Task: estimate the r²SCAN+rVV10 result for NpRb2I2Br4 in C2/m, monoclinic.
Answer: volume 38.5 Å³/atom

Task: estimate the r²SCAN result for Cs2AuF4 in P4/mmm.
Answer: volume 25.4 Å³/atom

Q: What does r²SCAN give for CuMgSrGe2 in I-4m2, tetragonal?
A: The volume is 20.6 Å³/atom.

Q: What does r²SCAN+rVV10 give for SnUF6 in P2/c, monoclinic?
A: The volume is 15.2 Å³/atom.

Q: What does r²SCAN+rVV10 give for ordered Sr0.5Ca0.5Te2 in P4/nbm, tetragonal?
A: The volume is 32.6 Å³/atom.

Q: What does r²SCAN give for Cs3NaNp2O9 in P-3m1?
A: The volume is 17.6 Å³/atom.

Measurements on LaAs2 (Cc) find a volume of 24.90 Å³/atom (295 K, diffraction).
Task: estimate the r²SCAN+rVV10 result for lanthanum diarsenide in Cmce, orthorhombic.
Answer: volume 24.8 Å³/atom

Task: estimate the r²SCAN+rVV10 result for ordered PbI0.75Br1.25 in P3m1, trigonal.
Answer: volume 37.7 Å³/atom

Task: estimate the r²SCAN result for Ca2PdPt in Fm-3m.
Answer: volume 21.0 Å³/atom

Task: estimate the r²SCAN result for Cr9Sr6O2S22 in R-3, rhombohedral.
Answer: volume 20.7 Å³/atom

Task: estimate the r²SCAN result for Ga2Mg3Y in Immm, orthorhombic.
Answer: volume 21.7 Å³/atom

Task: estimate the r²SCAN+U result for IrCuBaO5 in C2/c, monoclinic.
Answer: volume 13.6 Å³/atom

Task: estimate the r²SCAN result for Ni16Zr6Si7 in Fm-3m, cubic.
Answer: volume 12.7 Å³/atom

Task: estimate the r²SCAN result for Al3Sc5 in I4/mmm, tetragonal.
Answer: volume 20.7 Å³/atom

Task: estimate the r²SCAN+rVV10 result for BiYO2Br2 in P4mm, tetragonal.
Answer: volume 20.4 Å³/atom

Q: What does r²SCAN+rVV10 give for C12H12BrPS in P-1, triclinic?
A: The volume is 11.1 Å³/atom.